Simulation summary

| Compound | Symmetry | Case | experiment | Functional | Mean atomic volume [Å³/atom] |
|---|---|---|---|---|---|
| Co2GaGe | Fm-3m | +3% equibiaxial strain in (001) | - | HSE | 12.3 |
| BeZn3STe3 | R3m | - | - | HISS | 24.6 |
| V4AuGa | Cmmm | - | - | GGA-PBEsol | 14.0 |
| Ge3TiO8 | Pmmm | - | - | GGA-PBEsol | 9.7 |
| ZrSnS2Se2 | P-3m1 | - | - | rVV10 | 24.7 |
| M-type LuTaO4 | C2/c | - | LuTaO4 (P2/c): volume = 11.92 Å³/atom (diffraction) | PET-OMAD-S+D3(BJ) (machine-learned potential) | 11.6 |
| MnCN2 | P-6m2 | - | - | optPBE-vdW | 11.6 |
| BaSbAs | Amm2 | - | - | vdW-DF | 35.4 |
| TlPS3 | Immm | - | volume = 24.65 Å³/atom (diffraction) | r2SCAN+SOC | 25.5 |
| SnHfSiGeO7 | P1 | -3.6% axial strain in the [001] direction | - | rev-vdW-DF2 | 13.1 |
| tungstenite (tungsten disulphide) | P63/mmc | +0.75% equibiaxial strain in (0001) | unstrained WS2 (P63/mmc): volume = 17.68 Å³/atom (diffraction) | r2SCAN+D3(BJ) | 18.2 |
| Y3LiAl3Ge2 | P-62m | - | - | optB88-vdW | 20.2 |